| crystal | space group | case | functional | remark | result | measured |
|---|---|---|---|---|---|---|
| AgAlSSe | I2_12_12_1 | P_Se center, 1 out of 8 | RS-DDH | - | calculated largest gap near E_F 1.546 eV; calculated HOMO-LUMO gap 1.099 eV; net spin magnetisation per cell 1 μ_B; max. atomic spin moment m_s 0.322 μ_B | - |
| Ga3NP2 | Imm2 | - | DFT (PBEsol) | - | calculated largest gap near E_F 0.264 eV; calculated HOMO-LUMO gap 0.264 eV | - |
| Ni2Mo3O8 | P6_3mc | Al_Ni center (4-fold site), 1 out of 4 | DFT (PBEsol) | doubtful | calculated largest gap near E_F 0.313 eV | undoped Ni2Mo3O8 (polar hexagonal A2Mo3O8 (kamiokite type), P63mc): band gap 1.7 eV (single crystal, optical transmittance) |
| MgCd2HgS4 | Pm | - | DFT (PBEsol) | - | calculated largest gap near E_F 1.043 eV; calculated HOMO-LUMO gap 1.043 eV | - |